Calculated properties

compound	symmetry	system	method	remark	result	experiment
orthorhombic GeZrO4	Cmmm, #65	-	r2SCAN meta-GGA	-	mean electron mass 0.40 m_e	-
tetragonal MoAs	I4_1md, #109	(001)-plane biaxial strain: +0.5%	GGA-PBEsol	-	strain normal to the (001) plane -0.561 %	-
hexagonal Pd2Ge	P6_3/mmc, #194	pressure: 12 GPa	PET-OMAD-S (machine-learned potential)	-	volume 14 Å³/atom	-
corundum-type Nb2Co4O9	-	-	PBE+U	-	largest spin moment on one atom 2.700 μB	ordered moment = 2.52 μB (for Co, the larger of two Co sites' moments, at 5 K, by neutron diffraction, on a powder)
B2 ZnMn	Pm-3m, #221	-	PET-OMat-S (machine-learned potential)	-	volume 14 Å³/atom	volume = 14.47 Å³/atom (diffraction)
cubic InAg2Ge	Fm-3m, #225	-	r2SCAN meta-GGA	-	density of states within about 0.2 eV of the Fermi level 0.484 states/eV per atom; mean Fermi velocity 9.242 10⁵ m/s	-
monoclinic VW2Ge2Si4	C2/m, #12	-	WC	doubtful: it includes the strain energy of another functional's geometry	energy of formation -0.3 eV/atom	-
GeSSe	-	sheet, on the lattice of HfSSe	optB88-vdW	doubtful	electron affinity 6.4 eV	-